Pt7Co (space group I4/mmm) by DFT-PBEsol (remark: not the ground state) → density of electronic states g(E) within roughly 0.4 eV on either side of the Fermi level 1.452 states/eV per atom, G$_{H}$ 85.91 GPa, Young's modulus (Voigt–Reuss–Hill average) 233.6 GPa, maximum local spin moment 2.079 μB, polycrystalline Poisson's ratio ν (Hill average) 0.360, v$_{L}$ (polycrystal) 4.401 km/s
Sr2CaB2Se6 (space group C2/m) by DFT-HSE06 → calculated smallest direct gap 2.470 eV, hole effective mass m$_{h}$* harmonically averaged over directions 0.564 m0
PdSe$_{2}$ (space group P6$_{3}$/mmc, no. 194) by rVV10 → volume 21.9 A^3/atom [experiment: PdSe2 (Pbca): volume 21.20 Å³/atom (diffraction)]
CoGe$_{2}$ (space group Cmce, no. 64), (100) in-plane biaxial strain of +1.5% by DFT-r2SCAN → density of electronic states g(E) within roughly 0.4 eV on either side of the Fermi level 0.417 states/eV per atom, strain energy 5.196 meV/atom, mean in-plane stress σ$_{∥}$ (positive = tensile) 3.932 GPa
In$_{2}$Ga$_{3}$As$_{2}$Bi$_{3}$ (space group Imm2, no. 44), lattice fixed to that of In$_{2}$Ga$_{3}$As$_{2}$Sb$_{3}$ by DFT-PBEsol → density of electronic states g(E) within roughly 0.2 eV on either side of the Fermi level 0.092 states/eV per atom
Pb$_{3}$CdSe$_{4}$ (space group P4/mmm, no. 123), -4.5% axial strain in the [110] direction by PET-MAD-S 1.6 (machine-learned potential) → strain energy 22.61 meV/atom, σ$_{uniaxial}$ (tensile > 0) -6.206 GPa
HfTiMo$_{2}$O$_{10}$ (space group P$\bar{1}$, no. 2), ε = +2.4% along [001], all other strain components zero by DFT-HSE06 (remark: doubtful) → hole effective mass m$_{h}$* harmonically averaged over directions 5.140 m0
RhCu$_{5}$ (space group R32, no. 155) by OFR2 → volume 11.9 A^3/atom
MoNb$_{2}$Si$_{3}$Ge$_{3}$ (space group C2, no. 5) by DFT-r2SCAN → average distance from the Mo site to its 10 nearest neighbors 2.718 Å
Li$_{2}$NbVS$_{4}$ (space group P$\bar{6}$m2, no. 187) by TM (remark: doubtful: the cell isn't fully relaxed) → E$_{form}$ -1.37 eV atom⁻¹
CsGdO$_{2}$ (space group P6$_{3}$/mmc, no. 194), (0001) in-plane biaxial strain of +4.5% by TM → net spin moment 1.75 Bohr magnetons per atom
BaCaRuAlO$_{6}$ (space group F$\bar{4}$3m, no. 216) by DFT-r2SCAN (remark: not the ground state) → net spin moment 0.30 Bohr magnetons per atom
PbCdSn$_{2}$Te$_{4}$ (space group P2/m, no. 10) by DFT-PBEsol (remark: without LO-TO splitting) → ω$_{max}$(Γ) 118 cm⁻¹
TiRhCu$_{2}$Ni$_{2}$ (space group Imm2, no. 44) by HISS → calculated bandgap 0.00 eV
TlAgSe (space group P4/nmm, no. 129) by DFT (LDA) → C11 58.09 GPa, C12 30.63 GPa, C13 42.98 GPa, C33 51.76 GPa, C44 -3.68 GPa
NbMoTi2O8 (space group C222), -4.5% biaxial strain in the (001) plane, other dimensions held by DFT-r2SCAN → spin polarization near E$_{F}$ 68.21 %, maximum local spin moment 2.041 μB, strain energy 65.37 meV/atom, mean in-plane stress σ$_{∥}$ (positive = tensile) -19.71 GPa
C$_{26}$H$_{12}$Br$_{4}$GaS$_{14}$ (space group P2$_{1}$/m, no. 11) by SOGGA → density of electronic states g(E) within roughly 0.4 eV on either side of the Fermi level 0.056 states/eV per atom
In2Ga2BAs5 (space group R3m), -4.5% biaxial strain in the (0001) plane by DFT-PBEsol → density of electronic states g(E) within roughly 0.2 eV on either side of the Fermi level 0.100 states/eV per atom, strain energy 42.63 meV/atom, mean in-plane stress σ$_{∥}$ (positive = tensile) -6.857 GPa
D024 TiPt3 (space group P63/mmc), +1.5% biaxial strain in the (10-10) plane by vdW-DF-cx → calculated bandgap 0.00 eV
CuSn$_{2}$Te$_{3}$ (space group Immm, no. 71) by PET-OMat-S (machine-learned potential) (remark: without LO-TO splitting) → ω$_{max}$(Γ) 116 cm⁻¹
V$_{2}$Sn$_{3}$Se$_{10}$ (space group P$\bar{3}$m1, no. 164) by r²SCAN+D3(BJ) → net spin moment 0.14 Bohr magnetons per atom
Ti$_{4}$C$_{2}$PSe (space group P$\bar{6}$m2, no. 187) by BEEF-vdW → density of electronic states g(E) within roughly 0.2 eV on either side of the Fermi level 0.427 states/eV per atom
ZrTi6Sn4 (space group R-3m) by DFT-r2SCAN → a-axis length 5.705 Å, c lattice constant 22.57 Å, density 6.683 g/cm3, mean nearest-neighbour (NN) spacing 2.818 Å, shortest bond length from Ti to its first coordination sphere 2.784 Å, d$_{max}$ from Ti to its first coordination shell 3.167 Å
TiVO$_{4}$ (space group I$\bar{4}$m2, no. 119) by LAK (remark: doubtful: it includes the strain energy of another functional's geometry) → E$_{form}$ -3.01 eV atom⁻¹
Mo2S3Se (space group R3m) by DFT-r2SCAN (remark: doubtful: it includes the strain energy of another functional's geometry) → E$_{form}$ -0.93 eV atom⁻¹
antifluorite Mg$_{2}$C, ε = +2% along [111], all other strain components zero by SCAN+rVV10 → calculated bandgap 0.99 eV
Cd5Se4Te (space group R3m) by SevenNet-0 (machine-learned potential) → volume 31.1 A^3/atom
C5H4N2O2 (space group P21/m), at 4 GPa by vdW-DF3-opt1 → volume 7.9 A^3/atom [experiment: C5H4N2O2 (P21/m) at ambient pressure: volume 10.17 Å³/atom (293 K, diffraction)]
AgAu$_{4}$PdSn$_{2}$ (space group Pmm2, no. 25) by PET-MAD-S 1.6 (machine-learned potential) → E$_{form}$ -0.05 eV atom⁻¹
ZrNbCr$_{2}$Ge$_{2}$ (space group P4mm, no. 99) by DFT (LDA) (remark: doubtful: it includes the strain energy of another functional's geometry) → E$_{form}$ -0.37 eV atom⁻¹
Ca2LaYAl4Si4 (space group C2/m) by SOGGA11 (remark: doubtful: it includes the strain energy of another functional's geometry) → E$_{form}$ -0.58 eV atom⁻¹
ordered Ba$_{0.25}$Ca$_{0.75}$O (space group Pm$\bar{3}$m, no. 221), lattice fixed to that of SrCa$_{3}$O$_{4}$ by SevenNet-l3i5 (machine-learned potential) → v$_{L}$ (polycrystal) 6.843 km/s, transverse sound velocity v$_{t}$ of the polycrystalline aggregate 3.752 km/s, Debye temperature derived from elastic moduli 503.4 K